{"formula": "bare Mo(110)", "case": "surface Mo atom (bonded to 10 Mo, and to F of the adsorbate; 0.1 Å above the adsorbate-free surface's top heavy atom; one of 3 alike) beside intact adsorbed HfF4, coverage 0.89 per nm²", "xc": "r²SCAN ΔSCF on r²SCAN+rVV10 geometries", "remark": "its lab check passed, but had no case like this", "core-level Mo 3d5/2 binding energy (from the Fermi level, calibrated to one measured line) [eV]": 227.98, "core-level Mo 3d5/2 binding-energy shift (relative to the substrate's own line) [eV]": 0.09, "initial-state part of the Mo 3d5/2 shift (relative to the substrate's own line) [eV]": 0.24, "final-state (screening) part of the Mo 3d5/2 shift (relative to the substrate's own line) [eV]": -0.15}
{"formula": "indium phosphide", "case": "S-for-P substitution, charge +1, no free-carrier scattering, 1e20 defects/cm³", "xc": "HSE06 (partly with r²SCAN force constants) + T-matrix and Boltzmann transport", "remark": "the same calculation in r2SCAN missed its lab check on dopants that give free carriers; the defect's scattering is probably a little low", "mean phonon-defect scattering rate from the force-constant change alone (0.5 THz) [ns⁻¹]": 0.0027, "mean phonon-defect scattering rate from the force-constant change alone (1 THz) [ns⁻¹]": 0.090, "mean phonon-defect scattering rate from the force-constant change alone (1.5 THz) [ns⁻¹]": 2.0, "mean phonon-defect scattering rate from the force-constant change alone (2 THz) [ns⁻¹]": 12, "mean phonon-defect scattering rate from the force-constant change alone (3 THz) [ns⁻¹]": 4.0}
{"formula": "F-43m SiGe host with lead incorporated at 3.12% of the silicon lattice positions (7.3×10²⁰ cm⁻³)", "case": "ordered alloy, periodic array of neutral dopants, at the undoped r2SCAN lattice, no spin-orbit coupling", "xc": "TASK on r²SCAN geometries", "remark": "not checked against measurements", "shift on doping of the lowest level into which the conduction band edge splits [eV]": -0.015, "spectral weight of the lowest level into which the conduction band edge splits [%]": 88, "shift on doping of the second-lowest level into which the conduction band edge splits [eV]": 0.127, "spectral weight of the second-lowest level into which the conduction band edge splits [%]": 10}
{"formula": "InGaZnO4", "sg": "P2/m", "case": "W on In's site next to a vacancy of In, Ga and Zn ordered in rows, charge +1, spin 1/2, on the In site with 6 O at a mean 2.19 Å and the In site with 6 O at a mean 2.19 Å, about C1 symmetry, nucleus: O with 1 Zn at 2.02 Å and 2 In at 2.22 to 2.23 Å, with the most spin", "xc": "r²SCAN on HSE06 geometries", "quadrupole coupling eQVzz/h of ¹⁷O [MHz]": -12.5, "net spin on the atom (in its Voronoi cell) [electrons]": 0.809}
{"formula": "amorphous SiO2 with 4.1 OH per nm²", "case": "bis(cyclopentadienyl)dimethylhafnium adsorbed on a full inhibitor layer of bis(dimethylamino)dimethylsilane (bound by SiMe2(NMe2)2 + H* → SiC4H12N* + C2H7N; 2.1 per nm²), 1.45 nm² cell", "xc": "r²SCAN+rVV10", "remark": "one patch of a glass that a learned potential made; the slab has a lower form", "shortest distance from the molecule's H to the surface's O [Å]": 2.39, "height of the precursor's Hf above the undisturbed layer's top heavy atom [Å]": 1.4, "net Bader charge of the adsorbed molecule [e]": 0.00}
{"formula": "wurtzite AlN", "sg": "P63mc", "case": "Ge on N's site, net spin 0 μB at charge +5 and 1 μB at charge +4", "xc": "HSE", "remark": "one charge is never the lowest (negative U); an unsure charge correction; such values missed their lab check", "relaxation energy (charge +5, from the geometry of charge +4) [eV]": 1.85, "relaxation energy (charge +4, from the geometry of charge +5) [eV]": 1.41}
{"formula": "the reaction 3 Mo(PF3)6(g) + 2 SiH2Cl2(g) → Mo3Si(s) + SiCl4(g) + 18 PF3(g) + 2 H2(g)", "xc": "ωB97M-V with measured sublimation enthalpies and rev-vdW-DF2's formation energy of the solid", "remark": "this method missed its lab check", "reaction enthalpy at 298 K [eV]": 5.27}
{"formula": "dissociative electron capture by gaseous SeBr₃ to give SeBr₂ + Br⁻", "xc": "r²SCAN-D4//ωB97X-D3(BJ)", "remark": "not checked against measurements", "thermochemical threshold energy at 0 K [eV]": -2.20}
{"formula": "model structure 3 for the SiO₂-on-Si(001) system", "case": "Si atom (bonded to 4 Si at 2.35 to 2.39 Å; 2.3 Å from the defect's centre; 3.3 Å into the Si from the interface) at a Si vacancy (charge -1; spin moment 1 μB; 4.8 Å into the Si from the interface) in a stack", "xc": "PBEsol ΔSCF on HSE06 geometries", "remark": "atoms' shifts narrowly missed their lab check; one small model of the interface; the mean of any spin-split line; atoms move off their sites; the frozen core made Si's shifts 12% too large in test molecules", "core-level Si 2p binding-energy shift (relative to the same atom without the defect) [eV]": -0.42}
{"formula": "dissociative electron ionisation of an isolated MoSCl molecule giving neutral MoCl, S⁺ and 2 outgoing electrons", "xc": "CCSD(T)//ωB97X-D3(BJ)", "remark": "not checked against measurements; a large triples correction", "thermochemical threshold energy at 0 K [eV]": 14.75}
{"formula": "the aqueous cleavage of the Si-O bond of SiF3-OSi(OH)3 (a cluster model of SiO2) by H3PO4", "case": "3 further explicit waters, etchant at 1 mol/L, an alternative to the lowest path found, associative path", "xc": "ωB97M-V/SMD//B3LYP-D4", "remark": "this method missed its lab check", "Gibbs energy barrier at 25 °C (largest rise from the reactants or any minimum reached first) [kJ/mol]": 63.7}
{"formula": "hydroxylated monoclinic HfO₂(1̄11) surface (2.3 terminal OH/nm², 2.3 bridging OH/nm²)", "case": "surface Hf atom (bonded to 6 O and H, and to C of the adsorbate; 1.5 Å below the adsorbate-free surface's top heavy atom; one of 2 alike) beside intact adsorbed AlMe3, coverage 0.76 per nm²", "xc": "PBEsol ΔSCF on r²SCAN+rVV10 geometries", "remark": "its lab check passed, but had no case like this; less sure for a transition metal in a compound", "core-level Hf 4f7/2 binding-energy shift (relative to the substrate's own line) [eV]": 0.01}
{"formula": "wurtzite AlN with Zn on 8.33% of the cation sites and Hf on 8.33% of the cation sites", "case": "(0001) film at +1% biaxial strain, one quasi-random Al40Zn4Hf4N48 cell, single domain", "xc": "r²SCAN+rVV10", "remark": "not checked against measurements", "piezoelectric constant e33 [C/m²]": 1.98, "piezoelectric constant e31 [C/m²]": -0.60, "piezoelectric constant e15 [C/m²]": -0.24, "piezoelectric constant e31,f of a clamped film [C/m²]": -1.37}
{"formula": "the gas-phase dissociation GaMe → Ga + CH3", "xc": "ωB97M-V//ωB97X-D3(BJ)", "remark": "not checked against measurements", "bond dissociation energy at 0 K [eV]": 2.67}
{"formula": "the gas-phase dissociative ionization e⁻ + CuBr → Cu⁺ + Br + 2 e⁻", "xc": "ωB97M-V//ωB97X-D3(BJ)", "remark": "not checked against measurements; includes a large, rough spin-orbit shift", "thermochemical threshold energy at 0 K [eV]": 10.96}
{"formula": "gaseous SiCl2", "case": "name: silicon dichloride", "xc": "r²SCAN-D4//ωB97X-D3(BJ)", "adiabatic ionization energy [eV]": 9.33}
{"formula": "Sn single atom + V_S(top) + V_S(bottom), same column, in free-standing 1H-WS₂ monolayer", "xc": "r²SCAN+rVV10", "remark": "not checked against measurements", "barrier to pass through the sheet from where it lands [eV]": 4.41}
{"formula": "N on O's site in amorphous In-Ga-Zn oxide (In:Ga:Zn = 1:1:4)", "case": "charge +1, as N bonded to an O, with O bonded to Ga at 1.90 Å, Zn at 2.00 Å, and N bonded to Ga at 1.95 Å, Zn at 1.98 Å, In at 2.22 Å", "xc": "r²SCAN", "remark": "a learned potential made the glass", "O-N bond length [Å]": 1.539, "highest harmonic wavenumber of the defect's atoms, with the host held [cm-1]": 728, "Bader charge of that O [e]": -0.93, "Bader charge of that N [e]": -0.89}
{"formula": "copper", "sg": "Fm3̄m, #225", "case": "brittle cleavage along a (111) sheet of La solutes occupying Cu lattice sites, 4.52 La per nm² or 1 per 4 primitive cells of the plane, neutral cell, cut between atomic planes 2.06 Å apart", "xc": "r²SCAN+rVV10 on r²SCAN geometries", "remark": "not checked against measurements; the guests by themselves already part the crystal", "relaxed work of separation (both faces together) [J/m²]": 1.859}
{"formula": "amorphous InZnO_x (In/Zn = 1/1)", "case": "Zn atom (bonded to 4 O; 3.44 Å from the defect) at an O vacancy (charge +2; the missing O was bonded to 3 In and 2 Zn; nearest metals In at 2.0 Å, In at 2.4 Å, Zn at 2.5 Å, Zn at 2.7 Å and In at 2.7 Å)", "xc": "r²SCAN", "remark": "such values missed their lab check; a learned potential made the glass; the sign means little, as η is near 1", "quadrupole coupling C_Q of ⁶⁷Zn [MHz]": -17.0, "field-gradient asymmetry η": 0.94}
{"formula": "tungsten disilicide", "sg": "I4/mmm, #139", "case": "vacancy-mediated migration of Cu, on Si's site, paired with a vacancy of Si", "xc": "RPBE on r²SCAN geometries", "remark": "not checked against measurements; may not be converged with the cell's size", "solute-vacancy binding energy (positive if they attract) [eV]": -0.41}
{"formula": "silicon", "case": "H-Pd pair (Hᵢ–Pd_Si), charge +1, Cs symmetry", "xc": "RPBE at r²SCAN's lattice", "bond length H-Si (at the defect, 64-site cell, one k-point) [Å]": 1.626}
{"formula": "bare W(110)", "case": "reaction HfCl4 → HfCl3* + Cl* at a full inhibitor layer of acetic acid (bound by AcOH → C2H3O2* + ½ H2; 7.4 per nm²), 1.48 nm² cell, gas at 10 Pa", "xc": "transition-state theory on r²SCAN+rVV10", "remark": "not checked against measurements; from a constrained structure, not a true saddle; the inhibitors move aside, over an unknown barrier; the top may be a constrained point on the way into the layer; with estimated vibrations", "Arrhenius activation energy of the reaction from the adsorbed state (250 °C) [eV]": 1.69, "log10 of the prefactor of the reaction from the adsorbed state in s⁻¹ (250 °C)": 13.1, "log10 of the rate constant of the reaction from the adsorbed state in s⁻¹ (250 °C)": -3.2, "log10 of the reverse rate constant in s⁻¹ (250 °C)": 8.7, "log10 of the forward rate per site in s⁻¹, ignoring the reverse reaction (250 °C)": -8.1}
{"formula": "hexagonal La2O3", "sg": "P-3m1", "case": "P on O's site, on the 2d site with 4 La + 3 O neighbours at a mean 2.60 Å", "xc": "HSE", "remark": "a further charge may be stable; not checked against measurements", "highest stable charge [e]": 5, "lowest stable charge [e]": -1}
{"formula": "rock-salt tin arsenide", "xc": "GGA-PBEsol", "remark": "not checked against measurements; the phonons aren't converged", "electron-phonon coupling constant λ": 0.467, "transport electron-phonon coupling constant λ_tr": 0.515, "logarithmic average phonon energy ω_log [meV]": 13.7, "observed": "electron–phonon coupling constant = 0.66 (single crystal, by McMillan's formula, inverted McMillan equation from Tc and calorimetric Debye temperature)"}
{"formula": "BF₃ on unpassivated TiN(100)", "case": "coverage 0.86 per nm², intact", "xc": "r²SCAN+rVV10", "net Bader charge on the adsorbate [e]": -0.11, "work function change on adsorption [eV]": 0.73}
{"formula": "Ni–NO bond cleavage in adsorbed Ni(NO), giving Ni* + NO*, on Ni/Si-terminated NiSi(111)", "xc": "RPBE//rev-vdW-DF2", "remark": "this method puts whole depositions too far uphill", "reaction energy (each species adsorbed separately) [eV]": -0.19}
{"formula": "gas-phase reaction Sr(dmp)2 → Sr(dmp) + dmp", "case": "dmp: 3-dimethylaminopropyl", "xc": "a collision-limit estimate on ωB97M-V//PBE0-D3(BJ)", "remark": "not checked against measurements", "log10 of an upper bound on the high-pressure rate constant in s⁻¹ (200 °C)": -7.6, "log10 of an upper bound on the high-pressure rate constant in s⁻¹ (300 °C)": -2.6, "log10 of an upper bound on the high-pressure rate constant in s⁻¹ (400 °C)": 0.9}
{"formula": "clean C54-TiSi₂(001) surface", "case": "reaction HfCpCl3 → HfCl3* + C5H5* (HfCpCl3 = trichloro(cyclopentadienyl)hafnium), 1.57 nm² cell", "xc": "RPBE//r²SCAN+rVV10", "remark": "r2SCAN+rVV10 missed its lab check on barriers; a higher saddle may lie on the way; other bonds change too; the slab has a lower form", "transition-state energy (relative to the separated reactants) [eV]": -0.32}
{"formula": "an extra Mg atom in organosilicate glass (SiCOH) with two methyl groups to three Si", "case": "charge +2, mean over cells' lowest sites", "xc": "r²SCAN", "remark": "the glass is a bond-switching model", "Bader charge of Mg [e]": 1.78, "net spin moment [μB]": 0}
{"formula": "the reaction HCl* + O* → OH* + Cl* on Al-terminated θ-CuAl2(001) precovered with 13.7 O per nm²", "case": "1.46 nm² cell", "xc": "r²SCAN+rVV10//rev-vdW-DF2", "remark": "the same calculation in rev-vdW-DF2 missed its lab check on clean surfaces' barriers; the surface itself rearranges; the layer rearranges into a lower form than its reference; the layer has a lower arrangement that the search missed; the layer rearranges into a higher form than its reference, and a lower one may exist; may include a further rebuilding of the surface; the path may rise further; only an estimate, as no saddle converged", "reverse activation barrier from the separately adsorbed products [eV]": 2.41}
{"formula": "the gas-phase dissociative ionization e⁻ + Ru(O)H → RuO⁺ + H + 2 e⁻", "xc": "B2GP-PLYP-D3(BJ)//ωB97X-D3(BJ)", "remark": "not checked against measurements; a ground state's spin is unsure", "thermochemical threshold energy at 0 K [eV]": 11.12}